Calculated properties

rock-salt LaSb in Fm-3m / PBEsol / volume 33.6 Å3/atom; vs measured: volume = 34.17 Å³/atom (diffraction)
orthorhombic In₃GaPSb₂As in Pmm2, #25 / PBEsol / volume 29.1 Å3/atom
monoclinic ordered Zr₀.₂₅Ti₀.₇₅Si in Pm, #6 / PET-MAD-S 1.6 (machine-learned potential) / volume 15.6 Å3/atom
rhombohedral CsKClI in R3m, #160 / r2SCAN / volume 43.5 Å3/atom
CuAu-ordered Ga₀.₅Al₀.₅N / revPBE+D3(BJ) / volume 10.8 Å3/atom
zinc-blende CdS, uniaxially strained by -1% along [001] / Stillinger-Weber (force field) / volume 24.7 Å3/atom; vs measured: unstrained CdS (F-43m): volume = 24.81 Å³/atom (diffraction)
cubic Laves phase Au₂Pb, (001) in-plane biaxial strain of +2% / r2SCAN / volume 21.9 Å3/atom; vs measured: unstrained Au2Pb (Fd-3m): volume = 20.75 Å³/atom (diffraction)
PdNi3 in P4/mmm, -3.6% uniaxial strain along [110] / MEAM (force field) / volume 12.0 Å3/atom
orthorhombic Na₂Re₂NiO₇ in Cmcm, #63 / PBE+U / volume 12.7 Å3/atom
orthorhombic Pt₃Zn₃Sn₂ in Pmm2, #25, uniaxially strained by +1% along [100] / MACE-MPA-0 (machine-learned potential) / volume 17.2 Å3/atom
tetragonal Pb₃HgO₄ in P4/mmm, #123 / r2SCAN+rVV10 / volume 16.9 Å3/atom
rhombohedral B₂NP in R3m, #160, ordered, space group Pm, 50% unlike pairs / PET-OMat-S (machine-learned potential) / volume 8.8 Å3/atom
trigonal RbFeSnO₄ in P31c, #159 / PBE+U / volume 20.1 Å3/atom
orthorhombic BaPbZr₂O₆ in Pmm2, #25, (001) in-plane biaxial strain of +1% / PBE / volume 15.3 Å3/atom
Li4PCl in R-3m, -1% biaxial strain in the (0001) plane / MACE-MPA-0 (machine-learned potential) / volume 18.9 Å3/atom
orthorhombic Pt₃Zn₃As₂ in Pmm2, #25 / PET-OMat-S (machine-learned potential) / volume 16.1 Å3/atom
rhombohedral AlGaMgO₄ in R3m, #160 / LDA / volume 10.2 Å3/atom
rhombohedral HfSn₃S₈ in R3̄m, #166 / MACE-MPA-0 (machine-learned potential) / volume 24.0 Å3/atom
trigonal GaAlB₂N₄ in P3m1, #156 / LDA / volume 8.2 Å3/atom
hexagonal MgCo₆P₄ in P6̄m2, #187, uniaxially strained by +2% along [0001] / LAK / volume 11.5 Å3/atom; vs measured: unstrained MgCo6P4 (P-6m2): volume = 11.62 Å³/atom (diffraction)
LaRh3Ga2 in P6/mmm, -2% biaxial strain in the (0001) plane / PBEsol / volume 16.7 Å3/atom
tetragonal LaCu₂Si₂ in I4/mmm, #139, uniaxially strained by +3% along [110] / PBEsol / volume 16.8 Å3/atom
monoclinic ZrNb₂N₃ in C2/m, #12 / r2SCAN / volume 11.3 Å3/atom
rhombohedral Cd₃InAlO₆ in R3m, #160, at 10 GPa / PBEsol / volume 13.2 Å3/atom